1. WSnO5 in Pmn2_1: r²SCAN hole effective mass mh* harmonically averaged over directions 2.451 mₑ
2. MgGd2Ge2 in P4/mbm: SevenNet-0 (machine-learned potential) cell volume per atom 23.2 A^3/atom [experiment: volume 22.77 Å³/atom (diffraction)]
3. La2BeAs2Te in P-6m2: r²SCAN cell volume per atom 34.0 A^3/atom
4. TaTi3N4 in P-3m1: GGA-PBE theoretical electronic band gap 0.00 eV
5. zincblende magnesium oxide: GGA-PBE crystal density 2.725 g cm⁻³, average nearest-neighbor distance ⟨dNN⟩ 1.998 Å, a 4.614 Å, average O-site bond length (4 nearest neighbors) 1.998 Å [experiment: MgO (magnesia, Fm-3m): density 3.58 g/cm³]
6. NbTaLiCsO6 in R3m: GGA-PBEsol polycrystalline shear wave velocity 2.161 km s⁻¹, Debye temperature (elastic) 305.7 K
7. NbCr3Ag2O8 in R-3m: r²SCAN theoretical E_CBM − E_VBM over the mesh k-points only (may exceed the true Eg, taken as 0 if below 0.1 eV) 1.15 eV
8. Sc2YN3 in Immm, +1% axial strain along [100] at fixed cross-section: GGA-PBEsol average nearest-neighbor distance ⟨dNN⟩ 2.262 Å, shortest Sc–neighbor distance in the first coordination shell 2.237 Å, longest Sc bond length in the first coordination shell 2.322 Å
9. C in Ia-3: LDA ΔE relative to R-3 -127.7 meV/atom
10. AgNiCo2 in Pmm2: MACE-MPA-0 (machine-learned potential) cell volume per atom 12.8 A^3/atom
11. SnAg2Au in Amm2: MACE-MPA-0 (machine-learned potential) Voigt–Reuss–Hill shear modulus 14.17 GPa, Hill-averaged Young's modulus 39.83 GPa
12. Sn2HfSiO8 in Cmm2: GGA-PBEsol a 6.555 Å, unit-cell parameter b 6.570 Å, c-axis length 6.173 Å, crystal density 7.145 g cm⁻³, average nearest-neighbor distance ⟨dNN⟩ 1.909 Å, shortest Si–neighbor distance in the first coordination shell 1.817 Å
13. ReSeTe, sheet: GGA-PBEsol E_vac − EF 3.69 eV
14. MoW7 in C2/m, +0.8% [010] uniaxial strain: SevenNet-l3i5 (machine-learned potential) cell volume per atom 16.2 A^3/atom
15. CsCl-type MnNi: GGA-PBEsol magnetic moment per atom 2.15 Bohr magnetons per atom
16. Ga2PtRh in P4/mmm: MS2 DOS near EF (about ±0.2 eV) 0.438 states/eV per atom, average band velocity magnitude at EF 5.432 10⁵ m/s